Calculated properties

rhombohedral LaAgO$_{2}$ (lanthanum silver oxide) in No. 166, (11$\bar{2}$0) slab, 5.8 Å thick by HSE06@PBE -> calculated smallest direct gap 3.641 eV
Na2CoAlO4 in C2/m by PBEsol -> volume 9.4 Å³/atom
rhombohedral InSbTe$_{3}$ in No. 160 by LDA -> energy of formation -0.20 eV/atom
Ni4SiGeO8 in F-43m by PBE -> density 5.542 g/cm³, mean distance to the nearest neighbour 1.830 Å, lattice constant a 8.220 Å, mean distance from Si to its 4 nearest neighbours 1.678 Å, mean distance from Ge to its 4 nearest neighbours 1.804 Å
monoclinic Bi$_{3}$SbTe$_{6}$ in No. 6, atomically thin sheet, 2 ML by GLLB-SC -> mean electron mass 0.11 m_e
rhombohedral CoNi$_{3}$Si$_{4}$ (cobalt nickel silicide) in No. 146 by PBE -> density of states within about 0.4 eV of the Fermi level 0.346 states/eV per atom
monoclinic ZrSnS$_{4}$ (zirconium tin sulfide) in No. 10, atomically thin sheet, 2 ML by LDA -> cleavage energy 0.32 J/m2
KLiIBr in Cm by HSEsol -> calculated band gap 4.61 eV
WP2 in C2/m, (100) surface, 14.8 Å film by vdW-DF2 -> calculated band gap 0.00 eV; vs measured: bulk WP2 (Cmc21): band gap 0 eV (a metal, no gap)
tantalum mononitride, film, in (10$\bar{1}$0) orientation,, thickness ~8 Å, V replacing the outermost Ta atoms by PBEsol -> calculated band gap 0.00 eV
Sc2AlInN4 in Pmm2 by PBEsol (remark: doubtful: it includes the strain energy of another functional's geometry) -> energy of mixing from ScInN2 and ScAlN2 in the Pmmn structure 60.54 meV/atom
Co3Ni3Sb2 in P4mm by PBE -> density of states within about 0.4 eV of the Fermi level 0.863 states/eV per atom, largest spin moment on one atom 0.528 μB
monoclinic TiGeSi$_{2}$O$_{8}$ in No. 5 by AM05 (remark: doubtful) -> mean electron mass 5.82 m_e
monoclinic Cd$_{2}$Hg$_{3}$Se$_{2}$Te$_{3}$ in No. 8, (010) slab, 6.9 Å thick by PBE+D4 (remark: doubtful: it includes the strain energy of another functional's geometry) -> surface energy 0.34 J/m2
alpha-GeSe in Pnma, sheet, 2 layers by PBE0@PBE -> calculated band gap 2.13 eV; vs measured: GeSe (Pnma): band gap 1.26 eV (nanostructure, 4 layers, diffuse reflectance)
fluorite-type PtSn$_{2}$, (111) slab, 3.7 Å thick by AM05 (remark: doubtful: it includes the strain energy of another functional's geometry) -> surface energy 0.67 J/m2